According to DFT (PBEsol), ZrIn2Ga (space group #123) (remark: without LO-TO splitting) has a highest phonon wavenumber at q = 0 (without LO–TO splitting) of 192 cm^-1.
At the PET-OMAD-S (machine-learned potential) level, Cd3AsBr2Cl (space group #6) shows a modulus of rigidity (Hill average) of 5.65 GPa, an E_VRH of 15.01 GPa, a VRH Poisson's ratio of 0.329, a v_L (polycrystal) of 2.276 km/s, a transverse acoustic velocity v_T in polycrystalline form of 1.149 km/s and a θ_D from elastic constants of 118.8 K.
According to DFT-LDA, AuRhO2 (space group P63/mmc) has a direction-averaged hole mass m_h (harmonic mean) of 3.823 m₀.
According to PET-OMAD-S (machine-learned potential), SrNiF6 (space group R-3m) has an average volume per atom of 12 A^3/atom. As measured, it has a volume of 12.02 Å³/atom (diffraction).
At the r2SCAN+D3(BJ)-ATM level, Hf3S2Se2Te2 (space group #12) shows a DOS within ~0.4 eV of E_F of 0.126 states/eV per atom.
At the rMS-RPBEl level, ZrV5C6 (space group P4/mmm) (on the lattice of ZrTi5C6) shows a DOS within ~0.4 eV of E_F of 0.624 states/eV per atom.
At the optPBE-vdW level, orthorhombic cesium lead bromide shows a heat of formation of -1.6 eV per atom.
At the DFT (PBEsol) level, TiRhCuAl (space group #216) shows a θ_D from elastic constants of 385.3 K.
According to hybrid DFT (HSE06), GdZn2Al2 (space group #139) has a transverse acoustic velocity v_T in polycrystalline form of 2.961 km/s and a θ_D from elastic constants of 367.6 K.
According to DFT (r2SCAN), MnFe2Co (space group R-3m) has a crystallographic density D_x of 7.588 g/cm³, an average distance from each atom to its closest neighbor of 2.526 Å, a lattice constant a of 2.624 Å, a length of lattice vector c of 24.83 Å and a ⟨d_NN⟩ (Co site, 12-fold coordination) of 2.559 Å.
According to hybrid DFT (HSE06), Li2Cd2PBi (space group #160) has a calculated energy gap of 0.0 eV.
According to hybrid DFT (HSE06), Pb5S2Se2Te (space group #160) (+2% strain applied along the [0001] axis) has a calculated energy gap of 0.8 eV.